First-principles data

| Compound | Symmetry | Case | experiment | Theory | Remark | Result |
|---|---|---|---|---|---|---|
| orthorhombic BeSiN2 | Pna21 | (100) surface, 10.0 Å film | - | BEEF-vdW | - | conduction band minimum below the vacuum level 3.5 eV |
| Co2Fe2Ge | - | film, in (0001) orientation,, about 12 Å thick (on the ordered crystal's own axes), with Ni for the outermost Fe | - | r²SCAN | - | density of states within about 0.2 eV of the Fermi energy 0.597 states/eV per atom; spin polarization ratio near the Fermi energy -40.64 %; largest on-site spin moment 2.874 Bohr magnetons |
| TaMo2B2 | P4/mbm | Al substituting for B, 1 in 12 | - | r²SCAN | - | density of states within about 0.4 eV of the Fermi energy 0.408 states/eV per atom |
| NiMnYGe2(100) | No. 119 | 8.0 Å film | - | LDA | - | magnetic moment per atom 0.6 μ_B/atom |
| RbCuCl3 | I4/mmm | (100) surface, 13.6 Å film | - | HISS | doubtful: it includes the strain energy of another functional's geometry | surface energy per unit area 0.1 J/m^2 |
| Ga3Zn2AuY3 | No. 189 | - | - | MACE-MPA-0 (machine-learned potential) | - | second-order elastic constant C44 53.16 GPa; ω_max(Γ) of the simulation cell 176.3 cm^-1; Poisson's ratio νH in the Hill approximation 0.287; speed of sound (longitudinal, polycrystalline) 4.282 km/s; transverse elastic wave velocity in the polycrystal 2.342 km/s; Debye temperature from elastic constants 283.9 K |
| NpSb | Fm-3m | - | ordered moment = 2.5 μB (polycrystal, for Np) | PBEsol+SOC | - | density of states within about 0.2 eV of the Fermi energy 3.045 states/eV per atom; largest on-site spin moment 3.347 Bohr magnetons; highest atom-resolved orbital moment mL in absolute value 4.064 Bohr magnetons |
| hcp elemental silver | - | - | - | r2SCAN+rVV10 | - | density of states within about 0.4 eV of the Fermi energy 0.263 states/eV per atom |
| TlRuF6(11-20) | No. 166 | 15.5 Å film | - | HISS | - | largest on-site spin moment 1.971 Bohr magnetons |
| Ru3Ta(0001) | No. 166 | 21.9 Å film | - | GGA-PBEsol | - | surface energy per unit area 2.6 J/m^2 |
| Rh2LaSi2 | No. 139 | - | - | r²SCAN | - | a-axis length 4.125 Å; c-axis lattice parameter 10.34 Å; density 7.568 g/cm3; ⟨dNN⟩ 2.569 Å; min. internuclear distance 2.409 Å |
| Ca3BaSe4 | No. 123 | - | - | GGA-PBEsol | without LO-TO splitting | highest optical phonon frequency at Γ 228 cm^-1 |
| PtCo2Fe(110) | No. 99 | 5.6 Å film | - | GGA-PBEsol | - | vacuum work function 5.1 eV |
| Cd4SeS2Te | No. 8 | - | - | Stillinger-Weber (force field) | - | Hill shear modulus 31.14 GPa; modulus of elasticity (Hill average) 78.30 GPa; ω_max(Γ) of the simulation cell 357.4 cm^-1; Cd4Se3Te–Cd4S3Te mixing energy (Cm endmembers as reference) 1.258 meV atom⁻¹; Poisson's ratio νH in the Hill approximation 0.257; speed of sound (longitudinal, polycrystalline) 4.197 km/s |
| In2Zn2S5 | No. 160 | - | band gap = 2.62 eV (IIIa, 300 K, direct, E perpendicular to c, reflection) | HISS | - | theoretical largest spacing between adjacent energy levels near the Fermi level 1.230 eV; theoretical HOMO-LUMO energy gap ΔEHL 1.230 eV |
| CuMg4Se5 | No. 71 | - | - | LDA | - | density of states within about 0.4 eV of the Fermi energy 0.342 states/eV per atom |
| K2NiO2 | - | (110) film, about 11 Å thick | - | GGA-PBEsol | - | largest on-site spin moment 1.219 Bohr magnetons |
| NbZr5C6(010) | No. 12 | 4.9 Å film | - | r2SCAN+SOC | doubtful: it includes the strain energy of another functional's geometry | surface energy per unit area 3.5 J/m^2 |
| AlGaNSb | No. 9 | As-on-N substitution, 1 in 8 | - | HSE | - | theoretical largest spacing between adjacent energy levels near the Fermi level 0.945 eV; theoretical HOMO-LUMO energy gap ΔEHL 0.945 eV |
| H6AlO4I | No. 15 | - | - | r2SCAN+D3(BJ)-ATM | - | theoretical largest spacing between adjacent energy levels near the Fermi level 4.809 eV; theoretical HOMO-LUMO energy gap ΔEHL 4.809 eV |
| SnFe2Ba3O9 | No. 123 | - | - | r²SCAN | - | density of states within about 0.4 eV of the Fermi energy 0.123 states/eV per atom; spin polarization ratio near the Fermi energy 50.26 %; largest on-site spin moment 3.394 Bohr magnetons |
| Li2KF3 | No. 139 | - | - | PET-MAD-S 1.6 (machine-learned potential) | without LO-TO splitting | highest optical phonon frequency at Γ 499 cm^-1 |
| Al2Cu3Au(001) | No. 141 | 17.2 Å film | - | HSE | doubtful: it includes the strain energy of another functional's geometry | surface energy per unit area 1.7 J/m^2 |
| Ti2LaSrO6 | No. 121 | neutral La-on-Sr antisite defect, 40-atom cell | - | OFR2 | - | density of states within about 0.4 eV of the Fermi energy 0.339 states/eV per atom |